At the DFT (PBEsol) level, Sn5TeSe4 (C2/m) (at 3 GPa) shows a lattice constant a of 13.86 Å, a unit cell dimension b of 4.190 Å, a c lattice constant of 10.22 Å, a density of 6.655 g/cm^3, a ⟨dNN⟩ of 2.922 Å and an average Te-site bond length (6 nearest neighbors) of 3.056 Å.
According to r2SCAN+D4, C12H8N2O4 (#2) (at p = 4 GPa) (remark: doubtful) has an effective mass of electrons of 0.87 m_e.
At the DFT (r2SCAN) level, Fr2TiH6 (#164) shows a directionally averaged hole effective mass (harmonic mean) of 1.058 m_e, a Voigt–Reuss–Hill shear modulus of 7.76 GPa, a polycrystalline Young's modulus (Hill) of 19.43 GPa, a C11 of 31.19 GPa and a C12 of 10.83 GPa.
At the hybrid DFT (HSE06) level, Rb2LaYO4 (#10) shows a calculated minimum direct energy gap of 4.606 eV and a median ħω of optical transitions of 10.90 eV.
According to PET-OMat-S (machine-learned potential), Ti3AuIn2 (#123) (biaxially strained by +3% in the (001) plane) has an energy difference ΔE with respect to the unstrained lattice of 11.91 meV per atom and an average in-plane normal stress (+ tensile, − compressive) of 3.048 GPa.
At the PET-OMat-S (machine-learned potential) level, Mo2WSi3C6 (P3m1) shows a C44 of 37.83 GPa, a Voigt-Reuss-Hill Poisson ratio ν_VRH of 0.355, a polycrystalline longitudinal sound velocity of 6.930 km/s, a polycrystalline shear wave velocity of 3.283 km/s and a Debye temperature from elastic constants of 485.8 K.
According to DFT (r2SCAN), Ni2B (I4/mcm) (+1% uniaxial strain along [001]) has an average volume per atom of 8.6 Å³/atom. Experimentally, unstrained Ni2B (I4/mcm) has a volume of 8.82 Å³/atom (diffraction).
At the hybrid DFT (HSE06) level, MnCo2In (#225) (cell parameters taken from MnCo2Al) (remark: doubtful) shows an incompressibility of 154 GPa.